DFT results

LuBi2O4Cl [P4/mmm, #123] | r²SCAN | electronic dielectric permittivity εel (r2SCAN meta-GGA) 5.10
Y6Ir5 [Immm, #71] | r²SCAN | K0 117 GPa
wurtzite InSb [P63mc] | HSE | calculated energy band gap 0.36 eV [experimental value: InSb (ZnS type, F-43m): band gap 0.17 eV (298 K)]
BaIn2F8 [C2/m, #12] | HSE | calculated energy band gap 6.13 eV
LiCdInSe3 [Cm, #8] | G0W0 from r2SCAN (with r2SCAN's spin-orbit coupling added) | minimum vertical band gap from one-shot GW with spin-orbit coupling 2.37 eV | calculated G0W0+SOC direct–fundamental gap difference 0.00 eV
Sr2Ga2O5 [Pbca, #61] | r2SCAN+U ΔSCF, scaled to measurement | est. first 4f-to-5d transition energy of Ce(III) in absorption 3.16 eV
Ce3Ni2Ge7 [Cmmm, #65] | r²SCAN | net magnetization 0.00 Bohr magnetons per atom
MgPt7 [Fm-3m, #225], (211) surface plane | r²SCAN | surface energy per unit area 1.92 J m⁻²
Li2Ni3Sb2 [R3m] | r²SCAN | V/N 14.6 Å3/atom
Zn2TaN3 [Cmc21, #36] | an optimally tuned hybrid with spin-orbit coupling | calculated energy band gap 3.60 eV [experimental value: Zn2TaN3 (alloy, P63mc): band gap 2.4 eV (film, UV-Vis absorption)]
211 MAX phase Nb2AlC | GGA-PBEsol | enthalpy of formation -0.58 eV/atom
CsDyW2O8 [P2/c, #13] | r2SCAN+rVV10 (remark: 4f moments left out) | net magnetization 0.00 Bohr magnetons per atom